Simulation summary

hybrid DFT (HSE06) gives BaZrO3 (space group I4/mcm, tetragonal) ((001) in-plane biaxial strain of +1.5%) a calculated band gap E_g of 4.68 eV. In the lab, unstrained BaZrO3 (perovskite, Pm-3m) shows a band gap of 5.0 eV (powder, optical spectroscopy).
mTASK gives PNO (space group I212121, orthorhombic) ((010) in-plane biaxial strain of +1%) a calculated band gap E_g of 7.27 eV.
hybrid DFT (HSE06) predicts that GaAl2As2Sb (space group Imm2, orthorhombic) ((010) in-plane biaxial strain of +1.2%) has a calculated band gap E_g of 1.77 eV.
WC gives D022 NbPd3 (+5.4% shear deformation between [110] and [001]) a calculated band gap E_g of 0.00 eV.